{"formula": "InAlPAs", "sg": "R3m", "case": "+3% biaxial strain in the (0001) plane, other dimensions held", "xc": "GFN1-xTB (tight binding)", "remark": "without LO-TO splitting", "top zone-centre optical mode [1/cm]": 321}
{"formula": "calcium nitride hydride", "sg": "P-3m1", "case": "+1.5% shear strain between [11-20] and [1-100]", "xc": "DFT-PBE", "remark": "without LO-TO splitting", "top zone-centre optical mode [1/cm]": 738}
{"formula": "ordered Si0.375Ge0.625", "sg": "P-43m", "xc": "rSCAN", "remark": "without LO-TO splitting", "top zone-centre optical mode [1/cm]": 411}
{"formula": "macedonite (PTO)", "xc": "DFT (r2SCAN)", "remark": "without LO-TO splitting", "top zone-centre optical mode [1/cm]": 710, "measured": "highest zone-centre phonon = 794 cm⁻¹ (tetragonal, single crystal, A1(LO3) mode, Raman)"}
{"formula": "ordered CdSe0.5Te0.5", "sg": "R3m", "case": "-3% biaxial strain in the (0001) plane", "xc": "Stillinger-Weber (force field)", "remark": "without LO-TO splitting", "top zone-centre optical mode [1/cm]": 250}
{"formula": "In2AlP3", "sg": "P3m1", "xc": "r2SCAN+rVV10", "remark": "without LO-TO splitting", "top zone-centre optical mode [1/cm]": 437}
{"formula": "MgHfSi", "sg": "P63/mmc", "xc": "WC", "remark": "without LO-TO splitting", "top zone-centre optical mode [1/cm]": 394}
{"formula": "Na3P", "sg": "Fm-3m", "xc": "PW91", "remark": "without LO-TO splitting", "top zone-centre optical mode [1/cm]": 203}
{"formula": "ordered Ge0.75Si0.25", "sg": "P3m1", "case": "+1.2% biaxial strain in the (0001) plane", "xc": "DFT-PBEsol", "remark": "without LO-TO splitting", "top zone-centre optical mode [1/cm]": 387}
{"formula": "orthorhombic magnesium silicon nitride", "xc": "DFT-PBEsol", "remark": "without LO-TO splitting", "top zone-centre optical mode [1/cm]": 949, "measured": "highest zone-centre phonon = 1026 cm⁻¹ (wurtzite-derived orthorhombic, powder, Raman)"}
{"formula": "In3GaSe4", "sg": "P3m1", "xc": "PBEsol+D3", "remark": "without LO-TO splitting", "top zone-centre optical mode [1/cm]": 269}
{"formula": "Cd4SSe2Te", "sg": "P3m1", "xc": "PET-OMat-S (machine-learned potential)", "remark": "without LO-TO splitting", "top zone-centre optical mode [1/cm]": 252}
{"formula": "ScBiO2Te", "sg": "I4mm", "xc": "DFT-PBEsol", "remark": "without LO-TO splitting", "top zone-centre optical mode [1/cm]": 476}
{"formula": "IrCu3", "sg": "Fm-3m", "case": "on the lattice of CoCu3", "xc": "DFT-PBE", "remark": "without LO-TO splitting", "top zone-centre optical mode [1/cm]": 250}
{"formula": "Sc3In2N5", "sg": "R-3m", "case": "+1.5% biaxial strain in the (0001) plane, other dimensions held", "xc": "MACE-MPA-0+D3(BJ) (machine-learned potential)", "remark": "without LO-TO splitting", "top zone-centre optical mode [1/cm]": 546}
{"formula": "MgZn2O3", "sg": "Imm2", "xc": "DFT-PBE", "remark": "without LO-TO splitting", "top zone-centre optical mode [1/cm]": 520}